Computed values

InGa$_2$B$_2$As$_5$ (#119) was studied in PBE+D3(BJ) (remark: doubtful: the gap is so narrow that the bands may be inverted), where its mean electron mass equals 0.05 m_e.

TiMoSe$_4$ (#187) (+0.75% [0001] uniaxial strain) was studied in r²SCAN, where its density of states within about 0.2 eV of the Fermi level equals 0.157 states/eV per atom.

Within PBEsol+U, Ba$_2$TiRuO$_6$ (#38) (biaxial ε$_∥$ = +1.5%, (001) plane) (remark: doubtful) is found to have a calculated band gap of 0.00 eV.

ZrTi$_2$CoSi$_4$ (#6) was studied in WC, where its density of states within about 0.2 eV of the Fermi level equals 0.594 states/eV per atom.

Mg$_4$Ga$_2$O$_7$ (#194) (under an applied pressure of 16 GPa) was studied in GGA-PBE (remark: doubtful), where its hole mass (harmonic mean over directions) equals 2.436 m_e.

Within GGA-PBE, rutile SnO2 (P42/mnm) (-3% biaxial strain in the (001) plane) (remark: doubtful) is found to have a lowest optical phonon at the zone centre (negative if imaginary) of 74.53 cm⁻¹.

ZrCu$_2$Cd (#225) was studied in MACE-MPA-0 (machine-learned potential), where its energy of formation equals -0.15 eV/atom.

Within PET-OMAD-S (machine-learned potential), wurtzite indium(III) arsenide is found to have a volume of 28.3 Å³/atom. Experiment gives InAs (F-43m) a volume of 27.79 Å³/atom (diffraction).

Within r²SCAN, InAlO$_3$ (#221) (under an applied pressure of 4 GPa) is found to have a volume of 9.7 Å³/atom.

B$_5$P$_3$N$_2$ (#160) was studied in GFN1-xTB (tight binding), where its mean electron mass equals 0.56 m_e.

A sheet of CdHgBr4 (+3.2% uniaxial strain in its plane, at right angles to a shortest lattice vector, other dimensions held) was studied in GGA-PBE, where its mean electron mass equals 0.48 m_e.

rock-salt strontium telluride (under biaxial strain of -3.6% in the (111) plane, other dimensions fixed) was studied in PBE0, where its calculated band gap equals 2.74 eV. In experiments on unstrained SrTe (Fm-3m), the smallest direct gap is 3.6 eV (optical spectroscopy).